Simulation summary

BeCu2GeS4 in I-4, tetragonal by DFT-HSE06 → cell volume per atom 17 Å³/atom
Al6Si5 in R-3c, at 10 GPa by vdW-DF3-opt2 → conduction-band effective mass 0.22 mₑ
ZnV2O4 in I41/amd, tetragonal, +3% biaxial strain in the (100) plane by DFT-HSE06 → largest atomic spin magnetic moment 1.832 Bohr magnetons [expt.: unstrained ZnV2O4 (I41/amd): ordered moment 0.65 μB (for V, 1.8 K, neutron powder diffraction)]
LaGdNi4Ga2 in P-6m2 by DFT-PBEsol → cell volume per atom 17 Å³/atom
Cs3RhF6 in C2/m, +1% uniaxial strain along [010] by DFT-PBEsol → calculated band gap 2.0 eV
ScSbS in P4/nmm, +4.5% uniaxial strain along [001], other dimensions held by DFT-r2SCAN → calculated band gap 0.0 eV
SrMnBi2 in I-4m2, tetragonal by rVV10 → largest atomic spin magnetic moment 3.640 Bohr magnetons [expt.: SrMnBi2 (I4/mmm): ordered moment 3.75 μB (for Mn, at 10 K, by neutron diffraction, on a single crystal)]
carbon oxysulfide in R3m, rhombohedral by HSE06+BSE → E_b (lowest direct exciton) 4.381 eV, photon energy of the first optically allowed exciton resonance 4.830 eV
carbon dioxide in Pa-3, cubic, at 2 GPa by DFT (LDA) (remark: doubtful: the pseudopotential, basis or grid may have caused an error) → conduction-band effective mass 4.67 mₑ
Re3ZrS4Te4 in R3m, rhombohedral by DFT-r2SCAN → cell parameter a 7.043 angstrom, c lattice constant 19.60 angstrom, mass density 7.624 g/cc, nearest-neighbor distance averaged over all atoms 2.504 angstrom
Pd4AgAu2 in C2, monoclinic, C2 order by SCAN+rVV10 (remark: doubtful: it includes the strain energy of another functional's geometry) → formation enthalpy -0.1 eV per atom
Ba2MnTeO6 in P4/mmm, tetragonal by BEEF-vdW → N(E) within ~0.2 eV of E_F 0.104 states/eV per atom, spin polarisation of the electronic states near the Fermi level 32.82 %, largest atomic spin magnetic moment 3.730 Bohr magnetons [expt.: Ba2MnTeO6 (Fm-3m): ordered moment 4.34 μB (for Mn, 2.1 K, neutron powder diffraction)]
Mo3Rh4Co in Cmm2 by DFT-PBEsol → cell volume per atom 14 Å³/atom
La4Ni6Au2SiGe7 in I-42m by r2SCAN+rVV10 → formation enthalpy -0.7 eV per atom
CaPd4O8 in R-3m, rhombohedral by DFT-r2SCAN → calculated band gap 0.0 eV
Cs2Cu2Cd2Se3S in Cm, +2.25% uniaxial strain along [100] by DFT (LDA) → calculated minimum direct energy gap 1.741 eV